Calculated properties

| formula | space group | system | experiment | method | remark | result |
|---|---|---|---|---|---|---|
| cuprite (copper(I) oxide) | - | under 15 GPa pressure | Cu2O (cuprite, Pn-3m) at ambient pressure: highest zone-centre phonon = 605 cm⁻¹ (single crystal, infrared reflectance with Kramers-Kronig transformation) | PBEsol | without LO-TO splitting | highest optical phonon frequency at Γ 760 cm^-1 |
| TiTaRu2 | P-6m2 | - | - | PBEsol | - | near-Fermi-level density of states (DOS, window half-width ≈ 0.2 eV) 0.924 states/eV per atom; average electron speed at the Fermi level 3.587 10⁵ m/s; ħω_p (directional average) 5.202 eV; ω_p (basal plane) 5.886 eV; free-carrier plasma energy in the c direction 3.448 eV; direction-averaged ρλ 8.277 10⁻¹⁶ Ω m² |